Simulation summary

Mg(HF)₂(AsF₆)₂ (space group P1̄, triclinic) / r²SCAN+rVV10 / electron effective mass at 19° from [11̄0] 0.90 m_e / electron effective mass at 9° from [101] 0.94 m_e / electron effective mass at 17° from [111̄] 1.1 m_e
K₃CoBr₅ (space group I4/mcm, tetragonal) / r²SCAN+U+rVV10 / K 3p electron count per atom (filled states) 6.0 / occupied K 3p band center relative to the valence band maximum -12.35 eV / Co 3d electron count per atom (filled states) 7.3 / occupied Co 3d band center relative to the valence band maximum -3.45 eV / Br 4p electron count per atom (filled states) 5.7 / occupied Br 4p band center relative to the valence band maximum -1.52 eV
Rb₂SnO₂ (space group P2₁2₁2₁, orthorhombic) / DFT-r2SCAN / elastic stiffness constant C11 47.6 GPa / elastic stiffness constant C12 11.2 GPa / elastic stiffness constant C13 5.0 GPa / elastic stiffness constant C22 42.0 GPa / elastic stiffness constant C23 8.9 GPa / elastic stiffness constant C33 37.7 GPa
Li₄Sr₂CaSb₄ (space group Immm, orthorhombic) / DFT-HSE06 / bandgap calculated with spin–orbit coupling (SOC) 0.00 eV
BaMgIrIn₂ (space group P4/mmm, tetragonal) / DFT-r2SCAN / L* value 74 / CIE a* -1 / CIE b* -3 / chroma in the CIE L*a*b* colour space 3
Ca₄AsAt₅ (space group C2/m, monoclinic) / r²SCAN+rVV10 / principal component of the electric field gradient at the arsenic site -0.91 ×10²¹ V/m² / asymmetry parameter η of the As EFG tensor 0.22 / abs(CQ) for As 6.83 MHz / position of the highest-frequency peak in the arsenic NQR spectrum 3.44 MHz
YCo2Ga3 (space group P6/mmm) / DFT-r2SCAN / Ga 4p electron count per atom (filled states) 2.4 / Ga 4p-band center vs. EF (occupied states) -3.84 eV
Sc₅Rh₄Pd (space group P4/mmm, tetragonal) / DFT-r2SCAN / L* value 73 / CIE a* 7 / CIE b* 21 / chroma in the CIE L*a*b* colour space 23
AgMgGaTe₃ (space group Cm, monoclinic) / r²SCAN+rVV10 / elastic stiffness constant C46 -4.8 GPa
Eu(SO₄)Cl (space group P2₁/c, monoclinic) / DFT-r2SCAN / magnetization M 0.86 μ_B/atom
CsBa₂SnS₄Cl (space group P2₁/c, monoclinic) / r²SCAN+rVV10 / volume per atom 30.7 Å³ per atom; vs experimental value: volume 30.44 Å³/atom (153 K, diffraction)
Ba₄PdP (space group P2/m, monoclinic) / r²SCAN+rVV10 / principal component of the electric field gradient at the phosphorus site 0.67 ×10²¹ V/m² / asymmetry parameter η of the P EFG tensor 0.87
C₁₀H₁₂CdN₂O₈S₂ (space group P2₁/c, monoclinic) / r²SCAN+rVV10 / electron effective mass mn* (density of states) 11 m_e / effective density of states in the conduction band at room temperature 9.2e+20 per cm³ / CB1–CB2 separation 0.00 eV / mh 5.5 m_e / mdh* 6.7 m_e / effective density of states at the valence band edge at room temperature 4.4e+20 per cm³
K2Hg3Te2 (space group C2/m) / r²SCAN+rVV10 / volume per atom 31.3 Å³ per atom
TlRuTeO₆ (space group P312, trigonal) / r²SCAN shifted to the HSE06 gap / ordinary refractive index at 589 nm 2.72 / real part of the refractive index for E ∥ c at 589 nm 2.83
Y4PdCu3 (space group Pmm2) / DFT-r2SCAN / Y 4d electron count per atom (filled states) 2.1 / Y 4d-band center vs. EF (occupied states) -1.97 eV / Pd 4d electron count per atom (filled states) 9.3 / Pd 4d-band center vs. EF (occupied states) -3.63 eV / Cu 3d electron count per atom (filled states) 9.7 / Cu 3d-band center vs. EF (occupied states) -3.36 eV
TbSeI (space group Pmmn) / r²SCAN+rVV10 / electron effective mass m* (in-plane) 0.71 m_e / electron effective mass mn* (density of states) 1.1 m_e / effective density of states in the conduction band at room temperature 3e+19 per cm³ / CB1–CB2 separation 0.00 eV / mh 0.87 m_e / in-plane effective mass of holes 0.82 m_e
CdMnPoO₆ (space group P3̄1c, trigonal) / DFT-r2SCAN / magnetization M 0.00 μ_B/atom
Sr₄Tl₂N (space group I4₁/amd, tetragonal) / DFT-r2SCAN / average Bader volume of Sr 21.9 Å^3 / average Bader volume of Tl 50.5 Å^3 / average Bader volume of N 21.2 Å^3
VRuP (space group P2₁/m, monoclinic) / DFT-r2SCAN / average Bader volume of V 10.0 Å^3 / average Bader volume of Ru 15.1 Å^3 / average Bader volume of P 14.7 Å^3
Hg₂SBrCl (space group C2/m, monoclinic) / r²SCAN+rVV10 / Cl 3p electron count per atom (filled states) 5.7 / occupied Cl 3p band center relative to the valence band maximum -1.91 eV
Al₂Ge₂O₇ (space group C2/c, monoclinic) / DFT-r2SCAN / electron effective mass mn* (density of states) 0.41 m_e / effective density of states in the conduction band at room temperature 6.5e+18 per cm³ / CB1–CB2 separation 1.86 eV / mh 5.4 m_e / mdh* 6.8 m_e / effective density of states at the valence band edge at room temperature 4.5e+20 per cm³
Sr₂GaSbO₆ (space group I4/m, tetragonal) / DFT-r2SCAN / Ga 4s electron count per atom (filled states) 0.5 / occupied Ga 4s band center relative to the valence band maximum -6.49 eV / Ga 4p electron count per atom (filled states) 0.8 / occupied Ga 4p band center relative to the valence band maximum -4.03 eV / Sb 5s electron count per atom (filled states) 0.7 / occupied Sb 5s band center relative to the valence band maximum -8.06 eV
La₃IrAu (space group Pnma, orthorhombic) / DFT-r2SCAN / average Bader volume of La 25.9 Å^3 / average Bader volume of Ir 33.3 Å^3 / average Bader volume of Au 37.5 Å^3